Q: What does PET-OMAD-S (machine-learned potential) give for InSb?
A: The volume is 35 Å³ per atom.
Measurements on InSb (F-43m) find a volume of 33.98 Å³/atom (diffraction).

Task: estimate the PET-MAD-S 1.6 (machine-learned potential) result for HfZrTiN3 (No. 156) (uniaxially strained by -2% along [0001]).
Answer: volume 11 Å³ per atom

Task: estimate the PBEsol result for Sc2TaVAl2As2 (No. 6) (under 1.5 GPa pressure).
Answer: volume 16 Å³ per atom

Q: What does MACE-MPA-0 (machine-learned potential) give for Mg14CuMnO16 (No. 123) (-0.8% equibiaxial strain in (001))?
A: The volume is 10 Å³ per atom.

Q: What does PBEsol give for Mg2AgLi (No. 225) (under 8 GPa pressure)?
A: The volume is 16 Å³ per atom.

Q: What does rigid-ion Morse (force field) give for Mn2ZrTiO6 (R3)?
A: The volume is 12 Å³ per atom.

Q: What does r²SCAN give for NbBi2O6 (No. 61)?
A: The volume is 14 Å³ per atom.
As measured, it has a volume of 13.63 Å³/atom (295 K, diffraction).

Q: What does PBE+U give for Cu3V2O8 (No. 2)?
A: The volume is 14 Å³ per atom.
In experiments on Cu3V2O8 (P21/c), the volume is 11.40 Å³/atom (diffraction).

Task: estimate the PET-OMAD-S (machine-learned potential) result for delta-MoN (P63mc) (+3.6% uniaxial strain along [0001]).
Answer: volume 10 Å³ per atom
As measured, unstrained MoN (P63mc) has a volume of 10.01 Å³/atom (diffraction).

Q: What does GFN1-xTB (tight binding) give for Si3C (R3m) (-4.5% uniaxial strain along [1-100])?
A: The volume is 16 Å³ per atom.

Q: What does PW91 give for Ag3AuCu2Sn2 (No. 6) (-1.5% equibiaxial strain in (010))?
A: The volume is 18 Å³ per atom.

Task: estimate the LDA result for Fe4Co3Pd (No. 229) (uniaxially strained by -1.5% along [111]).
Answer: volume 11 Å³ per atom

Task: estimate the SCAN result for ordered Cd0.5Zn0.5Te (No. 115).
Answer: volume 31 Å³ per atom

Q: What does rev-vdW-DF2 give for LuScO3 (No. 160) (uniaxially strained by +1.5% along [0001])?
A: The volume is 13 Å³ per atom.

Task: estimate the PBEsol result for ordered Sc0.5Ga0.5N (No. 166).
Answer: volume 10 Å³ per atom

Task: estimate the CHGNet 0.3.0+D3(BJ) (machine-learned potential) result for Ga3P2As (No. 156) (+0.8% equibiaxial strain in (0001)).
Answer: volume 21 Å³ per atom

Task: estimate the MACE-MPA-0 (machine-learned potential) result for Ni2InSb (No. 4) (under 6 GPa pressure).
Answer: volume 16 Å³ per atom

Q: What does PBEsol give for MgCoO2 (No. 156) (remark: not the ground state)?
A: The volume is 11 Å³ per atom.

Task: estimate the PBE result for Lu4FeGe8 (No. 25).
Answer: volume 19 Å³ per atom

Q: What does PBE give for GeSi3 (Pmn21) (+3% biaxial strain in the (010) plane)?
A: The volume is 22 Å³ per atom.

Task: estimate the PET-OMat-S (machine-learned potential) result for IrPd3 (P-6m2).
Answer: volume 15 Å³ per atom

Task: estimate the PBEsol result for GaVC2 (P3m1) (+2% biaxial strain in the (0001) plane).
Answer: volume 12 Å³ per atom

Task: estimate the MACE-MPA-0 (machine-learned potential) result for NiAg (No. 187).
Answer: volume 15 Å³ per atom

Q: What does GFN1-xTB (tight binding) give for Ga2AlAs3 (No. 8) (uniaxially strained by -1.5% along [100])?
A: The volume is 23 Å³ per atom.

Task: estimate the PBEsol result for In2AsP (P-4m2) (+1.2% biaxial strain in the (001) plane).
Answer: volume 27 Å³ per atom

Task: estimate the GFN1-xTB (tight binding) result for ZrSi5N8 (No. 6) (-0.8% equibiaxial strain in (100)).
Answer: volume 12 Å³ per atom

Q: What does SevenNet-l3i5 (machine-learned potential) give for TaW2 (Fmmm) (+1% uniaxial strain along [100])?
A: The volume is 17 Å³ per atom.

Task: estimate the PET-OMat-S (machine-learned potential) result for ordered In0.4Ga0.6P (No. 160) (-0.75% equibiaxial strain in (0001)).
Answer: volume 23 Å³ per atom

Q: What does LDA give for SnSi3C2Ge2 (No. 156)?
A: The volume is 17 Å³ per atom.

Task: estimate the optB88-vdW result for RuNi (No. 166) (+3% equibiaxial strain in (0001)).
Answer: volume 13 Å³ per atom

Task: estimate the rev-vdW-DF2 result for MoO3 (Cmcm) (-0.8% biaxial strain in the (010) plane).
Answer: volume 13 Å³ per atom
In the lab, unstrained MoO3 (Pnma) shows a volume of 12.69 Å³/atom (diffraction).

Q: What does GFN1-xTB (tight binding) give for w-BN (No. 186) (+1% equibiaxial strain in (10-10))?
A: The volume is 6 Å³ per atom.
Measurements on unstrained BN (F-43m) find a volume of 5.91 Å³/atom (diffraction).